Simulation summary

formula & space group & system & method & remark & result & experiment \\
\hline
Hf3Al2B4 & R32 & +1.6% uniaxial strain along [1-100] & HSE & - & theoretical E$_{gap}$ 0.00 eV & - \\
ordered Cd$_{0.2}$Hg$_{0.4}$Zn$_{0.4}$Se & R3m, #160 & +3.6% biaxial strain in the (0001) plane, other dimensions held & GGA-PBEsol & - & strain energy 23.64 meV/atom; mean in-plane stress σ$_∥$ (positive = tensile) 3.745 GPa & - \\
Ag2ZnSiS2Te2 & C2 & - & HSE & - & theoretical E$_{gap}$ 1.64 eV & - \\
CsAgI2 & P4/nmm & - & PET-MAD-S 1.6 (machine-learned potential) & - & elastic modulus C$_{44}$ 2.26 GPa; ν (Hill average) 0.340 & - \\
Cu$_2$GeS$_2$Se & Imm2, #44 & - & PET-OMAD-S (machine-learned potential) & - & heat of formation -0.33 eV/atom & - \\
intermetallic V$_6$CuAu & Pm$\bar{3}$, #200 & - & r2SCAN+rVV10 & - & theoretical E$_{gap}$ 0.00 eV & - \\
Sc2RhZn & P4/mmm & - & HSE & - & B$_0$ 105 GPa & - \\
YIn3GaN5 & R3m & on the lattice of ScIn3GaN5 & HSE & - & mean nearest-neighbor separation 2.071 Å; average Y-site bond length (4 nearest neighbors) 2.174 Å & - \\
Cu3In2AlO6 & C2/m & - & GGA-PBEsol & without LO-TO splitting & highest optical phonon frequency at Γ 690 1/cm & - \\
ordered Ta$_{1.5}$Nb$_{2.5}$Pt & Amm2, #38 & +2.4% shear strain between [010] and [100] & GGA-PBEsol & - & wavenumber of the lowest-lying optical phonon at the Brillouin zone centre (negative if imaginary) 47.21 1/cm & - \\
barium calcium bromide (BaCa$_2$Br$_6$) & P$\bar{3}$1m, #162 & -1.2% uniaxial strain along [0001] & r²SCAN & - & strain energy 0.218 meV/atom; uniaxial normal stress (compression negative) -0.158 GPa & - \\
ordered V$_5$In$_{0.5}$Ga$_{0.5}$ & C2/m, #12 & -1% biaxial strain in the (100) plane & r²SCAN & - & lattice constant a 8.791 Å; lattice parameter b 6.133 Å; unit-cell parameter c 6.493 Å; density ρ 6.959 g/cm3; mean nearest-neighbor separation 2.487 Å; shortest Ga–X distance (X in the first shell) 2.680 Å & - \\
lead zirconium titanium oxide (Pb$_3$Zr$_2$TiO$_9$) & P3m1, #156 & - & AM05 & - & theoretical minimum direct band gap 2.886 eV & - \\
HfSnS$_2$Se$_2$ & P$\bar{1}$, #2 & - & r2SCAN+D3(BJ) & - & lattice constant a 3.707 Å; lattice parameter b 6.464 Å; unit-cell parameter c 7.176 Å; density ρ 5.835 g/cm3; mean nearest-neighbor separation 2.604 Å; average distance d$_{avg}$ from Hf to the 6 nearest atoms 2.634 Å & - \\
intermetallic WAl$_5$ & R32, #155 & +1.2% uniaxial strain along [1-100] & GGA-PBEsol & - & wavenumber of the lowest-lying optical phonon at the Brillouin zone centre (negative if imaginary) 150.0 1/cm & - \\
KSbS$_2$ & P$\bar{3}$m1, #164 & - & SCAN & - & theoretical E$_{gap}$ 0.89 eV & KSbS2 (C2/c): band gap 1.67 eV (polycrystal, 300 K, database entry flagged as not calculated) \\
Hf4RhZn & P4/mmm & - & r²SCAN & without LO-TO splitting & highest optical phonon frequency at Γ 175 1/cm & - \\
indium gallium phosphide (InGa$_2$P$_3$) & Cmc2$_1$, #36 & +2.4% biaxial strain in the (100) plane & r²SCAN & - & wavenumber of the lowest-lying optical phonon at the Brillouin zone centre (negative if imaginary) 57.46 1/cm & - \\
Ba$_2$La$_2$O$_2$S$_3$ & C2/m, #12 & on the lattice of Sr2La2O2S3 & HSE & - & theoretical E$_{gap}$ 3.21 eV & - \\
Cu$_2$HgBr$_2$ClI & P1, #1 & - & PET-OMAD-S (machine-learned potential) & - & atomic volume 27.3 Å^3/atom & - \\
intermetallic Mn$_3$Pb & P6$_3$/mmc, #194 & - & vdW-DF2 & - & atomic volume 16.6 Å^3/atom & - \\
MgGa$_2$SiN$_4$ & I$\bar{4}$2m, #121 & - & LMBJ & - & theoretical E$_{gap}$ 4.10 eV & - \\
Sr2PbO4 & P21/m & - & r²SCAN & - & atomic volume 18.7 Å^3/atom & Sr2PbO4 (Pbam): volume 15.47 Å³/atom (diffraction) \\
Ti4MoWC4 & Pm & +1.5% biaxial strain in the (001) plane, other dimensions held & r²SCAN & - & wavenumber of the lowest-lying optical phonon at the Brillouin zone centre (negative if imaginary) 123.1 1/cm & - \\
intermetallic Rh$_4$IrAl$_5$ & P4/mmm, #123 & - & GGA-PBEsol & - & room-temperature resistivity 5.4 μΩ cm & - \\
intermetallic HfTiMoPd & P4mm, #99 & - & optB88-vdW & - & heat of formation -0.47 eV/atom & - \\
intermetallic V$_2$Rh$_3$ & Immm, #71 & - & GGA-PBEsol & - & heat of formation -0.35 eV/atom & - \\
LuHBr$_2$ & P6$_3$/mmc, #194 & - & r2SCAN+D3(BJ) & - & hole eff. mass (directional harmonic avg.) 1.327 mₑ & - \\
K$_2$ThCl$_4$IBr & Cm, #8 & - & GGA-PBEsol & - & heat of formation -2.00 eV/atom & - \\
tungsten sulfide tetrachloride & P$\bar{1}$, #2 & at 0.5 GPa & r2SCAN+D3(BJ) & - & largest S–ligand distance in the first coordination shell 2.082 Å; volume change -3.963 % & - \\
tin lead silicide (Sn$_2$Pb$_5$Si) & P3m1, #156 & - & r²SCAN & - & atomic volume 37.1 Å^3/atom & - \\
yttrium gallium aluminum nitride (YGaAl$_2$N$_4$) & Pmm2, #25 & +1.2% uniaxial strain along [010] & HSE & - & atomic volume 12.3 Å^3/atom & - \\